Q: What does HSE give for Ga2CdGeAs4 (#31)?
A: The calculated band-gap energy is 0.97 eV.

Q: What does r²SCAN give for La3CI6 (#2)?
A: The calculated band-gap energy is 0.76 eV.

Task: estimate the r²SCAN result for InY3Te6 (#141).
Answer: calculated band-gap energy 0.29 eV

Q: What does r²SCAN give for LiBO2 (Pca21)?
A: The calculated band-gap energy is 8.85 eV.
In the lab, LiBO2 (P21/c) shows an optical gap of 7.56 eV (vacuum-UV transmission cutoff).

Q: What does HSE give for Be2Li3NaF8 (#51)?
A: The calculated band-gap energy is 10.06 eV.

Task: estimate the r²SCAN result for Zr3B3N (#160).
Answer: calculated band-gap energy 0.00 eV

Q: What does r2SCAN+rVV10 give for CuGe2P3 (#44)?
A: The calculated band-gap energy is 0.00 eV.
Measurements on CuGe2P3 (phase not stated) find a band gap of 0.9 eV (298 K).

Q: What does r²SCAN give for Ir6La4O19 (#197)?
A: The calculated band-gap energy is 0.15 eV.

Q: What does DD-r2SCANH with spin-orbit coupling give for Be2GeSiN4 (I-42m)?
A: The calculated band-gap energy is 5.40 eV.

Task: estimate the r²SCAN result for Sc2Mn6S9 (#162).
Answer: calculated band-gap energy 1.40 eV

Task: estimate the HSE06+D3 result for Na2MgSi (P63/mmc).
Answer: calculated band-gap energy 0.32 eV

Task: estimate the HSE result for Ge3OF4 (#198).
Answer: calculated band-gap energy 4.94 eV

Task: estimate the HSE result for yttrium tungstate (Y2W3O12) (#14).
Answer: calculated band-gap energy 5.22 eV

Task: estimate the HSE result for Zn2SrSb2 (#164).
Answer: calculated band-gap energy 0.38 eV
Experimentally, it has a band gap of 0.27 eV (polycrystal, thermal gap from the Seebeck maximum).

Task: estimate the HSE result for Tc2Se3S (#2).
Answer: calculated band-gap energy 1.32 eV

Task: estimate the HSE result for Sc2Lu2C3 (#199).
Answer: calculated band-gap energy 1.15 eV

Task: estimate the r²SCAN result for Sn4As3 (R-3m).
Answer: calculated band-gap energy 0.00 eV
Measurements on it find a band gap of 0 eV (laitakarite type, a metal, no gap).

Task: estimate the HSE result for SrBaSi (#216).
Answer: calculated band-gap energy 0.57 eV

Task: estimate the HSEsol result for TiAlLiO4 (#74).
Answer: calculated band-gap energy 4.42 eV

Task: estimate the HSE result for Be4CdTe5 (#82).
Answer: calculated band-gap energy 2.86 eV

Q: What does r²SCAN give for titanium(IV) oxide (TiO2) (#59)?
A: The calculated band-gap energy is 3.48 eV.
In the lab, TiO2 (phase not stated) shows a band gap of 3.2 eV.

Q: What does DD-RSH-CAM with spin-orbit coupling give for AlRhO3 (R-3)?
A: The calculated band-gap energy is 4.63 eV.

Q: What does HSE give for NbMg2O2F3 (#31)?
A: The calculated band-gap energy is 2.42 eV.

Q: What does HSE give for CsPbF3 (P4mm)?
A: The calculated band-gap energy is 4.40 eV.

Task: estimate the DD-r2SCANH with spin-orbit coupling result for luzonite Ga3AlAs4 (P-43m).
Answer: calculated band-gap energy 1.64 eV
When Ga0.75Al0.25As (alloy, F-43m) is measured, the band gap is 1.81 eV (film, 300 K, direct, reflectivity).

Task: estimate the r2SCAN+rVV10 result for SnCd2SiAs4 (#82).
Answer: calculated band-gap energy 0.58 eV

Task: estimate the r²SCAN result for VNb2O6 (#136).
Answer: calculated band-gap energy 0.13 eV

Task: estimate the r²SCAN result for SiB4O8 (Pmn21).
Answer: calculated band-gap energy 6.99 eV

Q: What does G0W0 with spin-orbit coupling give for K2SnSi3O9·H2O (#14)?
A: The calculated band-gap energy is 7.56 eV.

Q: What does DD-r2SCANH with spin-orbit coupling give for Zn2HgAsI3 (#25)?
A: The calculated band-gap energy is 2.23 eV.

Task: estimate the r²SCAN result for BeZr2BC2 (#166).
Answer: calculated band-gap energy 0.00 eV

Q: What does HSE give for Cs4B6Bi5Sb6 (#196)?
A: The calculated band-gap energy is 0.78 eV.